Calculated properties

TaNbCN (P3m1) (2 + 2 superlattice) was studied in PBE, where its volume equals 11.3 A^3/atom. A freestanding sheet of MoSe<sub>2</sub> was studied in LDA, where its valence band maximum below the vacuum level equals 5.57 eV. A freestanding sheet of InTe (bilayer, 180° twist, Te above a hollow site) was studied in r²SCAN, where its CBM depth below vacuum equals 3.90 eV. AlAsHfTe<sub>2</sub>Zr (P-4m2) (2/2 superlattice) was studied in PET-OMat-S (machine-learned potential), where its volume equals 21.9 A^3/atom. A freestanding sheet of C (untwisted bilayer, C facing a hollow of the other layer) was studied in HSE06 (remark: doubtful), where its work function equals 4.35 eV. Within HSE06, a freestanding sheet of MoS<sub>2</sub> (bilayer, parallel stacking, S over S) is found to have a computed direct band gap of 2.390 eV. Within LDA, Ge<sub>2</sub>HfSi<sub>2</sub>V<sub>2</sub>Zr (Pmm2) (2/2 superlattice) is found to have a volume of 15.6 A^3/atom. Within LDA, Cd<sub>2</sub>O<sub>8</sub>SSe (Amm2) (1/1 superlattice) (remark: doubtful: it includes the strain energy of another functional's geometry) is found to have a formation enthalpy of -1.37 eV atom⁻¹. Within PBE, AsGa<sub>3</sub>In<sub>3</sub>P<sub>5</sub> (Cm) (2/2 superlattice) is found to have a volume of 24.3 A^3/atom. Sr2ZnMoO6 (Fm-3m) was studied in HSE06@PBE, where its computed VBM–CBM gap equals 4.02 eV. Experimentally, Sr2ZnMoO6 (I4/m) has a band gap of 2.7 eV (powder, diffuse reflectance). A freestanding sheet of MoSeTe (bilayer, 180° twist, Te on top of Se) was studied in revPBE, where its computed VBM–CBM gap equals 0.69 eV. HfGeSi (F222) was studied in PET-OMat-S (machine-learned potential), where its modulus of rigidity (Hill average) equals 84.55 GPa, its Hill Young's modulus E<sub>H</sub> equals 206.6 GPa and its max. Γ phonon freq. (computed cell) equals 317.2 cm⁻¹. Within MACE-MPA-0+D3(BJ) (machine-learned potential), ZrTiCl8 (P2) (1 + 1 superlattice) is found to have a modulus of rigidity (Hill average) of 7.64 GPa, a Hill Young's modulus E<sub>H</sub> of 19.57 GPa, a max. Γ phonon freq. (computed cell) of 430.3 cm⁻¹ and a Poisson's ratio from the Hill-averaged bulk and shear moduli of 0.280. A freestanding sheet of Bi<sub>2</sub>Se<sub>3</sub> (bilayer, parallel stacking, Se over Se) was studied in PBE+D4, where its interlayer binding energy E<sub>b</sub> of the two sheets equals 0.202 J m⁻². Within LDA, Ge<sub>2</sub>MoSi<sub>2</sub>W (P4mm) (1/1 superlattice) is found to have a formation enthalpy of -0.30 eV atom⁻¹. Within rev-vdW-DF2, a freestanding sheet of Te<sub>2</sub>W is found to have a valence band maximum below the vacuum level of 4.91 eV. CuInNiSb (Pm) (1/1 superlattice) was studied in SevenNet-0 (machine-learned potential), where its formation enthalpy equals -0.08 eV atom⁻¹. Within r²SCAN+D3(BJ), a sheet of InSe is found to have a valence band maximum below the vacuum level of 6.30 eV. A freestanding sheet of MoSSe was studied in SevenNet-l3i5+D3(BJ) (machine-learned potential), where its formation enthalpy equals -0.74 eV atom⁻¹. AgC<sub>2</sub>Mn<sub>6</sub>Zn (P4/mmm) was studied in PBEsol, where its net magnetization equals 1.47 μ_B/atom. Within PBE+D3, Al<sub>3</sub>AsSb<sub>2</sub> (P3m1) is found to have a formation enthalpy of -0.25 eV atom⁻¹. Within PBE, Li3PS4 (I-42m) is found to have a volume of 19.8 A^3/atom. Mg<sub>3</sub>S<sub>4</sub>Se<sub>2</sub>Sn<sub>3</sub> (P2/c) (2/2 superlattice) was studied in MACE-MPA-0 (machine-learned potential), where its volume equals 22.8 A^3/atom. Nb2Re (Fmmm) was studied in r²SCAN, where its average DOS within approximately ±0.4 eV of the Fermi level equals 0.595 states/eV per atom.